Calculated properties

Crystal & Symmetry & Method & Volume per atom [Å^3/atom] & measured \\
\hline
C$_{23}$H$_{19}$N$_3$S$_2$ & C2 & r2SCAN+rVV10 & 10 & volume = 10.17 Å³/atom (173 K, diffraction) \\
La$_2$Pd$_4$Zn$_3$Al & P$\bar{4}$m2 & DFT-r2SCAN & 19 & - \\
Cs$_2$RuP$_4$O$_{13}$ & P$\bar{1}$ & DFT-r2SCAN & 16 & - \\
Sm3Mn4Sn4 & Immm & DFT-r2SCAN & 23 & - \\
C6H16Cl4N4Pt & P21/c & r2SCAN+rVV10 & 11 & volume = 11.09 Å³/atom (150 K, diffraction) \\
K$_2$CdNpS$_4$ & P2/m & r2SCAN+rVV10 & 25 & - \\
Sc$_5$TiRh$_6$ & Cmmm & DFT-r2SCAN & 16 & - \\
Ba$_4$NpTa$_3$O$_{12}$ & Im$\bar{3}$m & DFT-r2SCAN & 15 & - \\
Rb$_2$Mg$_3$F$_8$ & C2/m & DFT-r2SCAN & 16 & - \\
Zr$_9$Mo$_4$Pd & P6$_3$/mmc & DFT-r2SCAN & 21 & - \\
BaBi$_7$Ti$_6$O$_{24}$ & P1 & DFT-r2SCAN & 13 & - \\
MgAg$_5$Sb & P4/mmm & DFT-r2SCAN & 20 & - \\
Rh$_2$VIn & P4/mmm & DFT-r2SCAN & 15 & - \\
Ag2CuHgCl6 & P1 & r2SCAN+rVV10 & 23 & - \\
zinc monoantimonide & P$\bar{1}$ & r2SCAN+rVV10 & 26 & ZnSb (Pbca): volume = 24.41 Å³/atom (diffraction) \\
CaNbAl11 & C2/m & DFT-r2SCAN & 18 & - \\